Simulation summary

[DFT-HSE06] Zn2Cu4Y (space group I4/mmm), +2.25% biaxial strain in the (001) plane: lowest Γ-point phonon frequency excluding acoustic modes (imaginary reported as negative) = 88.32 cm-1
[MACE-MPA-0 (machine-learned potential)] AgAuCl6 (space group P312), +2.25% shear strain between [0001] and [1-100] (remark: without LO-TO splitting): top zone-centre optical mode = 276 cm-1
[DFT-PBEsol] VRh (space group P2/m): lowest Γ-point phonon frequency excluding acoustic modes (imaginary reported as negative) = 115.2 cm-1
[DFT-PBEsol] SnCrO2 (space group P6_3/mmc), +0.75% biaxial strain in the (11-20) plane: largest single-site spin moment (m_max) = 2.553 μ_B, elastic strain energy = 1.184 meV/atom, average in-plane stress (σxx + σyy)/2 (tensile > 0) = 1.994 GPa
[DFT-PBEsol] TaRbF3 (space group Pm-3m), -0.75% biaxial strain in the (001) plane: lowest Γ-point phonon frequency excluding acoustic modes (imaginary reported as negative) = 71.84 cm-1
[r2SCAN+rVV10] Ni2CuLa2 (space group Immm): atomic volume = 19.2 Å³ per atom
[DFT-PBEsol] Cd2K2OSe2 (space group C2/m), +1.5% biaxial strain in the (010) plane: atomic volume = 25.4 Å³ per atom
[PET-OMAD-S (machine-learned potential)] MnTi3 (space group Immm) (remark: without LO-TO splitting): top zone-centre optical mode = 286 cm-1
[HSE12s] anti-CdI2-type dititanium monoxide (space group P-3m1), +4.5% shear strain between [11-20] and [1-100]: theoretical band gap = 0.00 eV
[DFT-PBEsol] RbCa4P2As (space group P4/mmm): E_form = -0.87 eV/atom
[DFT-r2SCAN] Zn2KRbAs2 (space group P-3m1), on the lattice of RbKZn2P2: theoretical minimum vertical band gap = 0.930 eV
[SevenNet-0 (machine-learned potential)] Ni8CrV (space group P4/m), -1.2% biaxial strain in the (001) plane: atomic volume = 10.8 Å³ per atom
[PET-OMat-S (machine-learned potential)] Pd8Te (space group I4/mmm), -1% uniaxial strain along [001]: atomic volume = 15.9 Å³ per atom
[DFT-HSE06] GaV3O8 (space group Cm), -2.4% uniaxial strain along [010]: net magnetization = 0.17 Bohr magnetons per atom
[DFT-PBEsol] Sc2Na2SeTe3 (space group C2) (remark: doubtful): hole conductivity effective mass (directional harmonic mean) = 1.036 m₀
[DFT-r2SCAN] calcium metavanadate (CaV2O6) (space group C2/m), -3% biaxial strain in the (001) plane: lowest Γ-point phonon frequency excluding acoustic modes (imaginary reported as negative) = 106.3 cm-1, average high-frequency dielectric constant = 3.842, mean long-wavelength refractive index = 1.960
[WC] MnFe2In (space group Fm-3m) (remark: doubtful): net magnetization = 0.94 Bohr magnetons per atom
[DFT-HSE06] HfTiMoNi (space group P4mm): lowest Γ-point phonon frequency excluding acoustic modes (imaginary reported as negative) = 72.09 cm-1
[MACE-MPA-0+D3(BJ) (machine-learned potential)] CdZn5S4Se2 (space group P3m1): Voigt–Reuss–Hill shear modulus = 24.68 GPa, E_VRH = 66.08 GPa, elastic tensor component C11 = 101.5 GPa, elastic tensor component C12 = 53.78 GPa, elastic tensor component C13 = 43.95 GPa, elastic tensor component C33 = 131.3 GPa
[PET-MAD-S 1.6 (machine-learned potential)] Ru3Ti2Sb2 (space group R3m): Voigt–Reuss–Hill shear modulus = 82.33 GPa, E_VRH = 212.9 GPa, elastic tensor component C11 = 291.2 GPa, elastic tensor component C12 = 116.5 GPa, elastic tensor component C13 = 113.9 GPa, elastic tensor component C33 = 269.9 GPa
[DFT-r2SCAN] CdMg4S5 (space group R3m): ρ = 2.645 g/cm3, average nearest-neighbor distance = 2.458 Å, a-axis length = 4.035 Å, length of lattice vector c = 49.41 Å, average S-site bond length (4 nearest neighbors) = 2.471 Å
[MGGAC] MgSnN2 (space group R3m) (remark: doubtful: the gap is so narrow that the bands may be inverted): conduction-band effective mass = 0.09 m₀
[r2SCAN+D3(BJ)] indium orthoniobate (InNbO4) (space group Pnc2), +1.2% biaxial strain in the (001) plane: low-frequency dielectric constant = 20.2
[HSEsol] V2MoFe (space group Fm-3m) (remark: doubtful): Fermi velocity averaged over the Fermi surface = 3.649 10⁵ m/s
[DFT-r2SCAN] monoclinic gallium sesquioxide, -2.4% biaxial strain in the (100) plane: distance from O to its farthest first-shell neighbor = 2.046 Å, relative change in the (100) interplanar spacing = 2.921 %
[HSE06+D3(BJ)] Sn3NbS8 (space group P-3m1): N(E) within ~0.4 eV of EF = 0.254 states/eV per atom
[DFT-PBEsol] CdCu2SiS4 (space group I-42m): atomic volume = 18.7 Å³ per atom; vs experiment: CdCu2SiS4 (Pmn21): volume = 19.24 Å³/atom (diffraction)
[SOGGA] InGa2Al3As4Sb2 (space group Cm): E_form = -0.17 eV/atom
[PBE0] dilithium peroxide (LiO) (space group C2/m): theoretical minimum vertical band gap = 5.852 eV; vs experiment: LiO (P63/mmc): optical gap = 3.0 eV (powder, 295 K, UV/Vis diffuse reflectance)
[HSE06+D3(BJ)] In3Te4 (space group R-3m), +1% biaxial strain in the (0001) plane: atomic volume = 29.3 Å³ per atom
[DFT-PBEsol] BaPtTlSn2 (space group Imm2): lowest Γ-point phonon frequency excluding acoustic modes (imaginary reported as negative) = 43.98 cm-1
[DFT (LDA)] trisilver arsenate (Ag3AsO4) (space group P-43n), +1% biaxial strain in the (001) plane: N(E) within ~0.4 eV of EF = 0.319 states/eV per atom